Computed values

Compound, Symmetry, Case, Functional, Calculated direct band gap [eV], experiment
rutile magnesium fluoride, "P42/mnm, tetragonal", "+2% biaxial strain in the (001) plane, other dimensions held", HSE06@PBE, 8.884, unstrained MgF2 (P42/mnm): band gap = 12.4 eV (reflectance)
InGaAl2N4, "Cm, monoclinic", -2.4% uniaxial strain along [010], HSE06@PBE, 2.992, -
InAl2P3, P3m1, -, B3PW91, 3.156, -
Ba3CdSn4O12, "Pmm2, orthorhombic", on the lattice of Ba3SrSn4O12, HSE06@PBE, 2.437, -